DFT results

crystal & symmetry & system & experimental value & functional & remark & calculated smallest valence-to-conduction band gap at the same k-point [eV] \\
\hline
Se & P3121 & -1% biaxial strain in the (0001) plane & unstrained Se (P3221): smallest direct gap = 1.95 eV (at an unstated temperature) & GLLB-SC & - & 0.824 \\
GaScN$_2$ & P3m1 & in the GaAlN$_2$ lattice & - & LDA & - & 3.066 \\
GaAl$_2$N$_3$ & C222 & +1% biaxial strain parallel to (100) & GaAl2N3 (alloy, P63mc): band gap = 4.87 eV (film, optical transmittance and reflectance) & PBEsol & - & 3.073 \\
Ga5AlN6 & P3m1 & +0.8% biaxial strain in the (0001) plane & - & HSE06@PBE & - & 3.412 \\
GeZrO$_3$ & Amm2 & in the GeSnO$_3$ lattice & - & PW91 & - & 3.000 \\
Cs$_4$PdNiSb$_4$ & C2/m & in the Cs$_4$PdNiAs$_4$ lattice & - & HSE06 & doubtful: the step to a band edge, which was taken from another method's bands, may not hold here & 0.937 \\
Hf$_2$ZrS$_6$ & R-3 & - & - & r²SCAN & - & 1.772 \\
CaGaGeH & P3m1 & - & - & HSE06 & - & 1.513 \\
Pb2ZrTiO6 & P4mm & +1.6% biaxial strain in the (001) plane, other dimensions held & - & PBEsol & - & 2.061 \\
Sc$_2$Ge$_2$Te$_5$ & P-3m1 & -4.5% uniaxial strain parallel to [1-100] & - & B3LYP & - & 1.409 \\
H2ZnSO5 & P-1 & -1.2% biaxial strain in the (100) plane & - & HSE06@PBE & - & 6.661 \\
beta-Ge3N4 & P63/m & +0.8% uniaxial strain along [0001] & - & PBE & - & 1.798 \\
Si2GeO6 & C222 & - & - & PW91 & - & 4.752 \\
6H-SiC & - & -1.2% biaxial strain parallel to (11-20) & unstrained SiC (3C, F-43m): smallest direct gap = 5.8 eV (X5v-X1c critical point transition, assigned with band calculation, reflectivity) & LDA & - & 3.143 \\
lime (CaO) & - & - & smallest direct gap = 6.88 eV (NaCl type, single crystal, 2 K, direct gap at X point) & GW (G₀W₀@LDA) & - & 6.607 \\
monoclinic Rb$_2$MoO$_4$ & - & +2% uniaxial strain parallel to [100] & - & PBE & - & 4.462 \\